DFT results

zinc silicon nitride(11-20) (P3m1, No. 156), film thickness 9.1 Å; revPBE+D3(BJ) (remark: doubtful: it includes the strain energy of another functional's geometry); specific surface energy: 1.52 J/m2
Co2P (Pnma), (001) surface, 9.8 Å film; PET-OMat-S (machine-learned potential); specific surface energy: 1.82 J/m2
As7Fe3NiSb (Pm, No. 6); PET-OMat-S (machine-learned potential); formation energy per atom: -0.20 eV per atom
YSc2InN4 (P4mm), neutral N vacancy (next to 1 In, 1 Sc and 4 Y), 32-atom cell; PBE (remark: doubtful); total spin moment per cell: 0.108 μ_B; maximum spin magnetic moment on a single atom: 0.012 μ_B
CdI2-type hafnium(IV) sulfide, 2D slab, 3 ML; HSE06@PBE; ionization potential (IP): 6.86 eV
theta-TaN (P-6m2), (11-20) surface, 8.8 Å film; PBEsol; work function φ: 4.49 eV [experiment: TaN (phase not stated): work function = 4.3 eV (film, approximate, gate metal)]
Ga5InP6 (P3m1, No. 156), Cd dopant on a Ga site (site 3 of 5), 1 in every 15 substituted; LDA (remark: doubtful: it includes the strain energy of another functional's geometry); substitution energy: 1.22 eV
Ge3O8Ti (Cmmm, No. 65), F dopant on an O site (site 2 of 3), 1 in every 16 substituted; r2SCAN (remark: doubtful: the run may have ended in a false, metastable or unconverged electronic or spin state); theoretical maximum bandgap in the neighbourhood of the Fermi energy: 2.554 eV
BiSb2ScTe6, neutral Te vacancy (site 4 of 6) in a sheet, 20-atom supercell, elemental reference states; r2SCAN (remark: doubtful: it includes the strain energy of another functional's geometry); ΔEf: 2.00 eV
rammelsbergite (NiAs2) (Pnnm), (001) surface, 8.8 Å film; PBE (remark: doubtful: it includes the strain energy of another functional's geometry); specific surface energy: 1.02 J/m2
ordered AlP0.5As0.25Sb0.25 (P-42m, No. 111); LAK; theoretical maximum bandgap in the neighbourhood of the Fermi energy: 1.270 eV; theoretical energy of the lowest unoccupied state relative to the highest occupied state: 1.270 eV
CSi3(11-20) (P3m1, No. 156), film thickness 11.8 Å; r2SCAN (remark: doubtful: it includes the strain energy of another functional's geometry); specific surface energy: 0.57 J/m2
β-pyrochlore CsO6Os2, neutral Cs interstitial, supercell size: 36 atoms; PBEsol; largest displacement magnitude among host-lattice atoms: 0.954 Å
Ti2Pt2GeSi (R3m), (11-20) surface, 4.2 Å film; LDA; work function φ: 4.24 eV
FeNi2Pt(1 1 0) (Pmmm, No. 47), film thickness 8.4 Å; PBEsol; work function φ: 5.25 eV
Pd3S5Se, 2D slab; r2SCAN (remark: doubtful); ionization potential (IP): 6.56 eV
MgSnN2 (R3m), (11-20) surface, 6.8 Å film; PBEsol; specific surface energy: 1.43 J/m2
Mo2Zr (I41/amd, No. 141), Sc dopant on a Zr site, -0.8% equibiaxial strain parallel to (001), Sc doping level 12.5%; PBEsol (remark: doubtful: differences from other cells or methods may come from unequal k-meshes, smearings or other settings); length of lattice vector c: 7.597 Å; doped-site bond distance d_avg, averaged over the 16 nearest neighbours: 3.146 Å; change in average atomic volume: -0.259 %
HgZnSeTe (P3m1), (11-20) surface, 8.6 Å film; r2SCAN; conduction band minimum below the vacuum level: 4.27 eV
CuPt-ordered In2AsSb (R3m), (11-20) surface, 6.7 Å film; SevenNet-0 (machine-learned potential); specific surface energy: 0.34 J/m2
vanadium diboride (Cmmm, No. 65); optB86b-vdW; DOS near EF (about ±0.4 eV): 0.387 states/eV per atom
ordered Al0.125In0.375Ga0.5Sb (Cm, No. 8); revPBE (remark: doubtful: it includes the strain energy of another functional's geometry); formation energy per atom: -0.13 eV per atom
C2SiW(11-20) (R3m, No. 160), film thickness 4.7 Å; PBE; work function φ: 4.60 eV
dibismuth tritelluride (R-3m, No. 166); LDA; theoretical energy of the lowest unoccupied state relative to the highest occupied state: 0.153 eV
InAl2N3 (Cm), neutral In vacancy (site 1 of 2), 36-atom cell, from the pure elements; PBE; ΔEf: 5.45 eV
Fe5Ni (Cmmm, No. 65); EAM (force field); VRH shear modulus G: 57.95 GPa; Young's modulus E in the Hill approximation: 157.2 GPa
Al2CuMg (Cmcm, No. 63); PBE (remark: doubtful: it includes the strain energy of another functional's geometry); formation energy per atom: -0.14 eV per atom [experiment: formation enthalpy = -63.22 kJ/mol]
cubic sodium tetraselenoantimonate; r2SCAN; theoretical energy of the lowest unoccupied state relative to the highest occupied state: 1.287 eV
Al2BiP (R-3m, No. 166), biaxially strained by -1.2% in the (0001) plane; LDA (VWN); DOS near EF (about ±0.4 eV): 0.384 states/eV per atom
palladium diselenide (Pa-3, No. 205), Ag dopant on a Pd site, 1 in every 8 substituted; PBE (remark: doubtful: it includes the strain energy of another functional's geometry); substitution energy: 0.57 eV
PtS2, sheet; HSE06@PBE; theoretical energy band gap: 2.63 eV
ordered Mg0.2Cd0.2Zn0.6Se(11-20) (R3m, No. 160), film thickness 6.1 Å; PBEsol; ionization potential (IP): 5.81 eV